Simulation summary

crystal & symmetry & system & theory & volume [Å³/atom] & experiment \\
\hline
In3Ga2P3As2 & Imm2 & +1% biaxial strain in the (001) plane & DFT-PBEsol & 24 & - \\
Ca2 Mg1 S3 & #164 & - & DFT (r2SCAN) & 21 & - \\
ZrSi2 & Cmmm & - & DFT-PBEsol & 17 & ZrSi2 (Cmcm): volume = 16.71 Å³/atom (diffraction) \\
ditantalum carbide (Ta$_2$C) & #162 & - & PET-OMAD-S (machine-learned potential) & 14 & Ta2C (P-3m1): volume = 13.77 Å³/atom (293 K, diffraction) \\
Hg2 Mg3 S1 Se4 & #160 & - & DFT (r2SCAN) & 27 & - \\
VS & Pnma & - & PET-OMAD-S (machine-learned potential) & 13 & volume = 14.11 Å³/atom (diffraction) \\
Li3VTe4 & P-43m & - & PET-MAD-S 1.6 (machine-learned potential) & 35 & - \\
cubic trisodium antimonide & #225 & - & PET-MAD-S 1.6 (machine-learned potential) & 26 & Na3Sb (P63/mmc): volume = 29.48 Å³/atom (diffraction) \\